DFT results

Crystal & Symmetry & Case & Theory & Remark & Result & measured \\
\hline
YScAlN3 & P3m1, #156 & - & PBE & - & a-axis length 3.209 Å; c-axis lattice parameter 7.772 Å; theoretical density 4.859 g cm⁻³; average nearest-neighbor distance 2.230 Å & - \\
rutile titanium(IV) oxide & P4_2/mnm, #136 & - & PBE & - & mean atomic volume 10.7 A^3/atom & volume = 10.41 Å³/atom (diffraction) \\
cassiterite (tin(IV) oxide) & - & (110)-plane biaxial strain: +2%, cell clamped out of plane & SevenNet-0 (machine-learned potential) & - & minimum optical phonon frequency ω_min at the Γ point (imaginary modes negative) 127.3 cm-1 & - \\
TaNbVSi6 & P2 & - & rev-vdW-DF2 & - & mean atomic volume 14.1 A^3/atom & - \\
La2IrAuSi2 & Imm2 & - & PET-OMAD-S (machine-learned potential) & - & mean atomic volume 22.0 A^3/atom & - \\
WTi2V2C5 & R3m, #160 & +0.8% (0001) biaxial strain & PBE & - & mean atomic volume 9.9 A^3/atom & - \\
TiSi3O8 & P3m1, #156 & - & r2SCAN & - & mean atomic volume 18.6 A^3/atom & - \\
hafnium(IV) silicate & P-4m2, #115 & - & RPBE & doubtful: it includes the strain energy of another functional's geometry & formation energy per atom -2.41 eV/atom & HfSiO4 (hafnon (zircon structure), I41/amd): formation enthalpy = -2050.6 kJ/mol (298 K, drop solution calorimetry) \\
corundum-type Mg4Ta2O9 & - & (11-20)-plane biaxial strain: +2.4%, cell clamped out of plane & PBEsol & doubtful & mh* (harmonic average over directions) 1.243 m0 & - \\
SnSi3O8 & P2/m, #10 & - & PBEsol & - & a-axis length 4.310 Å; length of lattice vector b 2.817 Å; c-axis lattice parameter 8.775 Å; theoretical density 5.160 g cm⁻³; average nearest-neighbor distance 1.812 Å; β (conventional cell) 90.30 ° & - \\
NbWHf2Ge8 & Pmmm & on the lattice of NbWMo2Ge8 & PBEsol & - & average nearest-neighbor distance 2.676 Å; Hf-site bond length averaged over the 10 nearest neighbours 2.769 Å & - \\
In2Ga5As7 & P1, #1 & +1.2% (100) biaxial strain & PBE & doubtful: it relaxed to a cell whose proportions differ from the given one's by over 8% & strain energy 2.456 meV per atom; mean in-plane stress (negative in compression) 1.325 GPa & - \\